Calculated properties

When ordered InCl₀.₅I₀.₅ (No. 38) is calculated with rev-vdW-DF2, the volume per atom is 33.7 Å³/atom.
We ran DFT (PBE) on tetragonal BaTiO3 (P4mm) and found that its theoretical Eg is 1.81 eV. Experimentally, it has a band gap of 3.3 eV (perovskite, approximate).
We ran DFT (PBE) on NbFeSb half-Heusler and found that its lattice constant a is 5.957 Å, its density is 8.502 g/cm3 and its mean NN distance is 2.579 Å. As measured, it has a = 5.956 Å (300 K, powder XRD).
We ran PET-OMAD-S (machine-learned potential) on HfGeSiN₄ (No. 8) (remark: without LO-TO splitting) and found that its maximum zone-center phonon frequency (no LO-TO splitting) is 932 cm⁻¹.